{"formula": "orthorhombic Ca2BiI", "sg": "Imma", "xc": "HSE06", "calculated band gap [eV]": 1.00}
{"formula": "triclinic C6H8I4Hg2N2", "sg": "P-1", "xc": "optB88-vdW", "calculated band gap [eV]": 2.24}
{"formula": "C4H10N4Te2", "sg": "P-1", "case": "at 4 GPa", "xc": "rVV10", "calculated band gap [eV]": 1.58}
{"formula": "hexagonal CaAuAs", "sg": "P-6m2", "case": "-2.4% uniaxial strain along [1-100]", "xc": "r²SCAN", "calculated band gap [eV]": 0.00}
{"formula": "orthorhombic SnSi5C2", "sg": "Pmm2", "case": "+5.4% shear strain between [010] and [100]", "xc": "sX-LDA", "calculated band gap [eV]": 0.00}
{"formula": "cubic BaNiSi", "sg": "P213", "case": "on the lattice of BaPdSi", "xc": "OFR2", "calculated band gap [eV]": 0.00}
{"formula": "MgY2Ag", "sg": "P4/mmm", "xc": "AM05", "calculated band gap [eV]": 0.00}
{"formula": "1T-TiSe2", "case": "-0.75% uniaxial strain along [11-20]", "xc": "rev-vdW-DF2", "calculated band gap [eV]": 0.00, "measured": "unstrained TiSe2 (1T, normal state (1x1x1), P-3m1): band gap 0.08 eV (300 K, ARPES)"}
{"formula": "cubic MoCu3Te4", "sg": "P-43m", "xc": "PBEsol", "calculated band gap [eV]": 0.00}
{"formula": "monoclinic PtPdNiSi3", "sg": "Pm", "xc": "HSE06", "calculated band gap [eV]": 0.00}
{"formula": "triclinic C46H44N6Se2", "sg": "P-1", "xc": "HSE06+D3(BJ)", "calculated band gap [eV]": 1.19}
{"formula": "Tl2SnF2Cl4", "sg": "C2/m", "xc": "LDA", "calculated band gap [eV]": 2.65}
{"formula": "hexagonal Nb3GeO6", "sg": "P6322", "case": "on the lattice of Nb3SnO6", "xc": "HSE06", "calculated band gap [eV]": 0.00}
{"formula": "trigonal In2AlN2Sb", "sg": "P-3m1", "xc": "HSE06", "calculated band gap [eV]": 0.00}
{"formula": "triclinic C20H14N4", "sg": "P-1", "case": "at 1.5 GPa", "xc": "CAM-B3LYP", "calculated band gap [eV]": 5.22}
{"formula": "rhombohedral CuSnS3", "sg": "R-3", "xc": "HSE06+D3(BJ)", "calculated band gap [eV]": 0.00}
{"formula": "trigonal YGeTaO6", "sg": "P312", "xc": "HSE06", "calculated band gap [eV]": 5.12}
{"formula": "orthorhombic CsUTiTe5", "sg": "Pmma", "case": "+2.4% biaxial strain in the (001) plane", "xc": "HSE06", "calculated band gap [eV]": 0.00}
{"formula": "trigonal ZrGe2O6", "sg": "P-31m", "xc": "PBEsol", "calculated band gap [eV]": 3.50}
{"formula": "rhombohedral Sc3O", "sg": "R-3c", "xc": "HSE06", "calculated band gap [eV]": 0.00}
{"formula": "F", "sg": "I4/m", "xc": "r²SCAN+D3(BJ)", "calculated band gap [eV]": 3.70}
{"formula": "Y4S3O4", "sg": "Amm2", "xc": "r²SCAN50", "calculated band gap [eV]": 5.88}
{"formula": "hexagonal ZnTe", "sg": "P63mc", "xc": "HSE06", "calculated band gap [eV]": 2.29, "measured": "ZnTe (P63mc): band gap 2.3 eV (nanostructure, micro-photoluminescence of single nanowires at room temperature)"}
{"formula": "LaScP2", "sg": "R-3m", "xc": "SCAN+rVV10", "calculated band gap [eV]": 0.00}